Calculated properties

compound & space group & expt. & functional & remark & result \\
\hline
Na$_2$NiRhGe$_2$ & P$\bar{4}$m2, tetragonal & - & r2SCAN & the magnetic order is undecided & maximum local moment m$_{max}$ 0.19 μB; spontaneous magnetization 0.00 T; magnitude of the spin polarization at the Fermi level 0.0 %; energetic preference for ferromagnetism over the lowest-lying alternative ordering -0.2 meV per magnetic atom \\
CaYbN & P3m1, trigonal & - & r2SCAN+rVV10 & the magnetic order is undecided & maximum local moment m$_{max}$ 0.38 μB; spontaneous magnetization 0.00 T; magnitude of the spin polarization at the Fermi level 0.0 %; energetic preference for ferromagnetism over the lowest-lying alternative ordering 0.0 meV per magnetic atom \\
TbMnN$_2$ & P4/mmm, tetragonal & - & r2SCAN & 4f moments left out & maximum local moment m$_{max}$ 2.73 μB; spontaneous magnetization 0.00 T; magnitude of the spin polarization at the Fermi level 0.0 %; energetic preference for ferromagnetism over the lowest-lying alternative ordering -300 meV per magnetic atom \\
Cr2Se3 & P63/mcm & Cr2Se3 (R-3): ordered moment = 2.6 μB (for Cr, 6.5 K, quoted from the magnetic structure study of Adachi et al.) & r2SCAN+rVV10 & - & maximum local moment m$_{max}$ 2.83 μB; spontaneous magnetization 0.00 T; magnitude of the spin polarization at the Fermi level 0.0 %; energetic preference for ferromagnetism over the lowest-lying alternative ordering -35 meV per magnetic atom \\
Rh$_2$AgH$_2$ & I4/mmm, tetragonal & - & r2SCAN & the magnetic order is undecided & maximum local moment m$_{max}$ 0.43 μB; spontaneous magnetization 0.24 T; magnitude of the spin polarization at the Fermi level 42 %; energetic preference for ferromagnetism over the lowest-lying alternative ordering 0.4 meV per magnetic atom \\
GdFeH$_6$ & R$\bar{3}$m, rhombohedral & - & r2SCAN & - & maximum local moment m$_{max}$ 6.93 μB; spontaneous magnetization 1.13 T; energetic preference for ferromagnetism over the lowest-lying alternative ordering -9 meV per magnetic atom \\
Zr6FeBi2 & P-62m & - & r2SCAN & - & maximum local moment m$_{max}$ 2.08 μB; spontaneous magnetization 0.00 T; magnitude of the spin polarization at the Fermi level 0.0 %; energetic preference for ferromagnetism over the lowest-lying alternative ordering -6 meV per magnetic atom \\
LiMoN2 & R3m & - & r2SCAN & the magnetic order is undecided & maximum local moment m$_{max}$ 0.11 μB; spontaneous magnetization 0.08 T; magnitude of the spin polarization at the Fermi level 30 %; energetic preference for ferromagnetism over the lowest-lying alternative ordering 3.2 meV per magnetic atom \\
La$_3$Si$_2$ & Cmmm, orthorhombic & - & r2SCAN & the magnetic order is undecided & maximum local moment m$_{max}$ 0.23 μB; spontaneous magnetization 0.00 T; magnitude of the spin polarization at the Fermi level 0.0 %; energetic preference for ferromagnetism over the lowest-lying alternative ordering -0.7 meV per magnetic atom \\
BaOsCl$_6$ & R$\bar{3}$m, rhombohedral & - & r2SCAN+rVV10 & - & maximum local moment m$_{max}$ 1.15 μB; spontaneous magnetization 0.00 T; energetic preference for ferromagnetism over the lowest-lying alternative ordering -17 meV per magnetic atom \\
SrFe$_2$P$_2$ & I4/mmm, tetragonal & - & r2SCAN+rVV10 & - & maximum local moment m$_{max}$ 2.37 μB; spontaneous magnetization 0.00 T; magnitude of the spin polarization at the Fermi level 0.0 %; energetic preference for ferromagnetism over the lowest-lying alternative ordering -147 meV per magnetic atom \\
Dy$_2$CoAs$_2$ & P6$_3$/mmc, hexagonal & - & r2SCAN & 4f moments left out & maximum local moment m$_{max}$ 1.31 μB; spontaneous magnetization 0.00 T; magnitude of the spin polarization at the Fermi level 0.0 %; energetic preference for ferromagnetism over the lowest-lying alternative ordering -61 meV per magnetic atom \\
BaFe2Se4 & I4/m & ordered moment = 2.09 μB (for Fe, at 2 K, by neutron diffraction, on a powder) & r2SCAN & - & maximum local moment m$_{max}$ 3.27 μB; spontaneous magnetization 0.00 T \\
LaOsH$_6$ & R$\bar{3}$m, rhombohedral & - & r2SCAN & - & maximum local moment m$_{max}$ 0.41 μB; spontaneous magnetization 0.15 T; magnitude of the spin polarization at the Fermi level 100 %; energetic preference for ferromagnetism over the lowest-lying alternative ordering 6 meV per magnetic atom \\
antiperovskite Mn$_3$InN & Pm$\bar{3}$m, cubic & saturation moment per atom = 0.618 μB (perovskite, ferromagnetic, per Mn atom) & r2SCAN & - & maximum local moment m$_{max}$ 3.29 μB; spontaneous magnetization 0.59 T; magnitude of the spin polarization at the Fermi level 12 %; energetic preference for ferromagnetism over the lowest-lying alternative ordering -99 meV per magnetic atom \\
VCrB4 & R3m & - & r2SCAN & - & maximum local moment m$_{max}$ 0.73 μB; spontaneous magnetization 0.00 T; magnitude of the spin polarization at the Fermi level 0.0 %; energetic preference for ferromagnetism over the lowest-lying alternative ordering -22 meV per magnetic atom \\
Cr2Ti3CN4 & Immm & - & r2SCAN & - & maximum local moment m$_{max}$ 2.26 μB; spontaneous magnetization 0.00 T; magnitude of the spin polarization at the Fermi level 0.0 %; energetic preference for ferromagnetism over the lowest-lying alternative ordering -40 meV per magnetic atom \\
VBr$_2$ & P$\bar{3}$m1, trigonal & - & r2SCAN+U+rVV10 & - & maximum local moment m$_{max}$ 2.57 μB; spontaneous magnetization 0.00 T; energetic preference for ferromagnetism over the lowest-lying alternative ordering -19 meV per magnetic atom \\
Heusler Ni$_2$MnSn & Fm$\bar{3}$m, cubic & saturation magnetisation = 0.754 T (full Heusler, approximate value) & r2SCAN & - & maximum local moment m$_{max}$ 3.84 μB; spontaneous magnetization 0.95 T; magnitude of the spin polarization at the Fermi level 22 %; energetic preference for ferromagnetism over the lowest-lying alternative ordering 83 meV per magnetic atom \\
FeRhIr$_4$ & P4/mmm, tetragonal & - & r2SCAN & - & maximum local moment m$_{max}$ 3.01 μB; spontaneous magnetization 0.00 T; magnitude of the spin polarization at the Fermi level 0.0 %; energetic preference for ferromagnetism over the lowest-lying alternative ordering -107 meV per magnetic atom \\
LiCaFeAs$_2$ & P4/nmm, tetragonal & - & PBEsol & the magnetic order is undecided & maximum local moment m$_{max}$ 0.27 μB; spontaneous magnetization 0.00 T; magnitude of the spin polarization at the Fermi level 0.0 %; energetic preference for ferromagnetism over the lowest-lying alternative ordering 0.0 meV per magnetic atom \\
Mn$_2$Os$_7$C & P$\bar{6}$m2, hexagonal & - & r2SCAN & - & maximum local moment m$_{max}$ 2.18 μB; spontaneous magnetization 0.00 T; magnitude of the spin polarization at the Fermi level 0.0 %; energetic preference for ferromagnetism over the lowest-lying alternative ordering -101 meV per magnetic atom \\
CeRu₃Si₂ & P6/mmm, #191 & - & r2SCAN & the magnetic order is undecided & maximum local moment m$_{max}$ 0.69 μB; spontaneous magnetization 0.06 T; magnitude of the spin polarization at the Fermi level 31 %; energetic preference for ferromagnetism over the lowest-lying alternative ordering 3 meV per magnetic atom \\
Mn$_4$AlB$_4$ & Immm, orthorhombic & - & r2SCAN & - & maximum local moment m$_{max}$ 2.40 μB; spontaneous magnetization 0.00 T; magnitude of the spin polarization at the Fermi level 0.0 %; energetic preference for ferromagnetism over the lowest-lying alternative ordering -12.3 meV per magnetic atom \\
SmCuO$_3$ & R$\bar{3}$c, rhombohedral & - & r2SCAN & 4f moments left out & maximum local moment m$_{max}$ 0.74 μB; spontaneous magnetization 0.00 T; energetic preference for ferromagnetism over the lowest-lying alternative ordering -114 meV per magnetic atom \\
ScZr$_2$Ga$_2$ & P4/mbm, tetragonal & - & r2SCAN & - & maximum local moment m$_{max}$ 0.24 μB; spontaneous magnetization 0.12 T; magnitude of the spin polarization at the Fermi level 48 %; energetic preference for ferromagnetism over the lowest-lying alternative ordering 6 meV per magnetic atom \\
V$_3$RhH & Pm$\bar{3}$m, cubic & - & r2SCAN+rVV10 & - & maximum local moment m$_{max}$ 0.23 μB; spontaneous magnetization 0.22 T; magnitude of the spin polarization at the Fermi level 8 %; energetic preference for ferromagnetism over the lowest-lying alternative ordering 5 meV per magnetic atom \\
Ti2NbIn & P4/mmm & - & r2SCAN & the magnetic order is undecided & maximum local moment m$_{max}$ 0.29 μB; spontaneous magnetization 0.00 T; magnitude of the spin polarization at the Fermi level 0.0 %; energetic preference for ferromagnetism over the lowest-lying alternative ordering -1 meV per magnetic atom \\
Na2BeFeF6 & Immm & - & r2SCAN+U & - & maximum local moment m$_{max}$ 3.46 μB; spontaneous magnetization 0.00 T; energetic preference for ferromagnetism over the lowest-lying alternative ordering -1 meV per magnetic atom \\
Ca2NiAs & Amm2 & - & r2SCAN & - & maximum local moment m$_{max}$ 0.08 μB; spontaneous magnetization 0.05 T; magnitude of the spin polarization at the Fermi level 9 % \\
antiperovskite Co$_3$ZnN & - & - & r2SCAN & - & maximum local moment m$_{max}$ 1.18 μB; spontaneous magnetization 0.81 T; magnitude of the spin polarization at the Fermi level 35 %; energetic preference for ferromagnetism over the lowest-lying alternative ordering 42 meV per magnetic atom \\
CaZnN & P4/nmm, tetragonal & - & r2SCAN & the magnetic order is undecided & maximum local moment m$_{max}$ 0.11 μB; spontaneous magnetization 0.04 T; magnitude of the spin polarization at the Fermi level 25 %; energetic preference for ferromagnetism over the lowest-lying alternative ordering 1 meV per magnetic atom \\